Simulation summary

Compound  Symmetry  Case  Method  Remark  Calculated Eg [eV]  lab value
β-tin monotelluride  -  -  revPBE  doubtful: the gap is so narrow that the bands may be crossed or inverted  0.14  band gap 0.3 eV (rock-salt, 0 K, direct)
GeSi2  Imm2  at 1 GPa  GGA-PBEsol  -  0.42  -
wurtzite ZnO  P63mc  -  HSE06@PBE  -  2.56  band gap 3.2 eV (wurtzite)
gamma-CuTi-type TiAg  -  under an applied pressure of 3 GPa  r²SCAN  -  0.00  -
rutile GeO2  P42/mnm  -  GW (G0W0 from PBE)  -  2.74  band gap 4.68 eV (rutile, 10 K, optical absorption)
Pb2SeSO6  Pm, #6  biaxially strained by -2% in the (010) plane  optB86b-vdW  -  3.04  -
alpha-cobalt  P63/mmc, #194  under an applied pressure of 6 GPa  r²SCAN  -  0.00  Co (P63/mmc) at ambient pressure: band gap 0 eV (a metal, no gap)
2H-silicon carbide  P63mc, #186  -1.5% strain along [11-20], no Poisson relaxation  GFN1-xTB (tight binding)  -  2.58  unstrained SiC (2H, P63mc): band gap 3.2 eV
ScAlN2  Pna21, #33  -  HSE  -  4.41  -
CsCl-type platinum manganese  -  -  revTPSS  not the ground state  0.00  MnPt (P4/mmm): band gap 0 eV (metallic, no gap)
SiCO4  Cmmm, #65  -  GW (G0W0 from PBE)  -  3.50  -
AlInN2  P4/mmm, #123  -  WC  -  1.29  Al0.5In0.5N (alloy, wurtzite, P63mc): optical gap 2.56 eV (film, sputtered on sapphire, degenerate n-type 10^20-10^21 cm-3, Burstein-Moss shifted)